Calculated properties

When InSn (C2/m) is calculated with WC, the density of states within about 0.2 eV of the Fermi level is 0.459 states/eV per atom and the mean Fermi velocity is 13.50 10⁵ m/s. We ran DFT-PBEsol on Cd<sub>5</sub>S<sub>2</sub>Se<sub>2</sub>Te (I-4m2, tetragonal) and found that its energy of formation is -0.5 eV/atom. We ran DFT-PBE on the theta-Al<sub>2</sub>O<sub>3</sub> (001) surface (5.5 Å thick film) and found that its ionization energy is 6.8 eV. When the ordered Rb<sub>0.5</sub>K<sub>0.5</sub>Cl (11-20) surface (R-3m, rhombohedral) (4.5 Å thick film) is calculated with PBE+D3(BJ) (remark: doubtful: it includes the strain energy of another functional's geometry), the surface energy is 0.3 J/m2. We ran LDA+U on titanium vanadium oxide (TiVO<sub>4</sub>) (Pc, monoclinic) and found that its density of states within about 0.4 eV of the Fermi level is 0.262 states/eV per atom, its spin polarisation near the Fermi level is 99.96 % and its largest spin moment on one atom is 1.063 μB. We ran PBE+D3 on lead tin oxide (PbSnO<sub>3</sub>) (R3c, rhombohedral) and found that its volume is 14 Å³/atom. Experiment gives PbSnO3 (Fd-3m) a volume of 15.39 Å³/atom (diffraction). We ran DFT-PBE on CoNiPd<sub>2</sub>Ge<sub>2</sub>Si<sub>2</sub> (Pm, monoclinic) and found that its density is 7.693 g/cm³, its mean distance to the nearest neighbour is 2.385 Å, its lattice constant a is 5.521 Å, its lattice constant b is 3.403 Å, its lattice constant c is 6.111 Å and its β of the conventional cell is 90.09 °. When a neutral Ga interstitial in InGaPAs (R3m) (28-atom cell, from the pure elements) is calculated with DFT (LDA) (remark: doubtful), the defect formation energy is 2.4 eV. When an atomically thin sheet of CoCrS<sub>2</sub>Br<sub>2</sub> (Pmm2, orthorhombic) (2-layer stack) is calculated with DFT (LDA), the net moment is 0.5 μB/atom. When the Ti-Cu compound TiCu (Pnma, orthorhombic) is calculated with DFT-PBE, the volume is 15 Å³/atom. Measurements on TiCu (P4/mmm) find a volume of 14.08 Å³/atom (diffraction). When the tetragonal YBa<sub>2</sub>Cu<sub>3</sub>O<sub>6</sub> (101) surface (11.1 Å thick film) is calculated with DFT-r2SCAN, the work function is 3.6 eV. We ran PET-OMAD-S (machine-learned potential) on scandium aluminum nitride (Sc<sub>2</sub>AlN<sub>3</sub>) (I4/mmm, tetragonal) and found that its volume is 10 Å³/atom. When SnSi<sub>2</sub>Ge<sub>3</sub> (Imm2, orthorhombic) is calculated with DFT-PBEsol, the lattice constant a is 4.043 Å, the lattice constant b is 12.12 Å, the lattice constant c is 5.725 Å, the density is 4.652 g/cm³, the mean distance to the nearest neighbour is 2.429 Å and the shortest distance between two atoms other than H is 2.394 Å. When a Si dopant on a P site (next to 2 Al and 2 Ga) in ordered Ga<sub>0.375</sub>Al<sub>0.625</sub>P (P3m1, trigonal) (1 out of 16) is calculated with MACE-MPA-0 (machine-learned potential), the substitution energy is 1.7 eV. When CsRb5Au2Ge8 (Pmm2) is calculated with DFT-PBEsol, the density is 4.886 g/cm³, the mean distance to the nearest neighbour is 2.891 Å, the lattice constant a is 6.943 Å, the lattice constant b is 12.32 Å, the lattice constant c is 6.102 Å and the mean distance from Rb to its 12 nearest neighbours is 3.768 Å. When an atomically thin sheet of bismuth telluride (Bi<sub>2</sub>Te<sub>3</sub>) (R-3m, rhombohedral) (3-layer stack) is calculated with DFT-r2SCAN, the ionization energy is 5.0 eV. In the lab, Bi2Te3 (R-3m) shows an ionisation energy of 5.3 eV (photoemission threshold).